Calculated properties

* WSn2S6 (space group C2/m): r2SCAN+rVV10 E_f -0.52 eV/atom
* La2Te2S (space group No. 166), +3% biaxial strain in (0001), no Poisson relaxation: HSE06+D3 calculated E_g^dir 2.148 eV, m_h* (harmonic average over directions) 1.189 m_0, strain-induced change in total energy 12.67 meV per atom, mean in-plane stress (negative in compression) 1.814 GPa
* NbTaTi2O8 (space group C222): DFT (PBEsol) density of electronic states g(E) within roughly 0.4 eV on either side of the Fermi level 0.611 states/eV per atom, spin polarisation in the vicinity of the Fermi level 41.74 %, largest local spin magnetic moment μ_spin 0.454 μB
* Sc4ZrAu (space group No. 123): PET-OMat-S (machine-learned potential) incompressibility 67 GPa
* Y3Co7Ni2 (space group No. 166): BEEF-vdW calculated electronic band gap 0.00 eV
* TaTi4W5 (space group No. 123): DFT (r2SCAN) crystal density 13.35 g/cm³, average nearest-neighbor distance 2.747 angstrom, unit-cell parameter a 3.193 angstrom, c-axis length 15.76 angstrom, Ti-site bond length averaged over the 8 nearest neighbours 2.748 angstrom
* cubic double perovskite Ba2UZnO6, +3% isotropic strain within the (001) plane: HISS calculated E_g^dir 4.437 eV
* Na2ScTiO4 (space group No. 10), +0.8% isotropic strain within the (001) plane: DFT (r2SCAN) density of electronic states g(E) within roughly 0.2 eV on either side of the Fermi level 0.244 states/eV per atom, spin polarisation in the vicinity of the Fermi level 99.66 %, largest local spin magnetic moment μ_spin 0.816 μB, mean in-plane stress (negative in compression) 2.384 GPa
* Zn4SSe3 (space group Amm2), -1% uniaxial strain along [010]: PET-OMat-S (machine-learned potential) V/N 22.6 A^3/atom
* MoO3-II (space group No. 11), -1% isotropic strain within the (001) plane: rev-vdW-DF2 V/N 12.7 A^3/atom [experiment: unstrained MoO3 (Pnma): volume 12.69 Å³/atom (diffraction)]
* BiSbSe3 (space group No. 12): mBEEF m_h* (harmonic average over directions) 0.541 m_0
* CdTe (space group P-3m1): r2SCAN+D3(BJ) conduction-band effective mass 0.16 m_0 [experiment: CdTe (F-43m): electron mass 0.11 m_e (298 K)]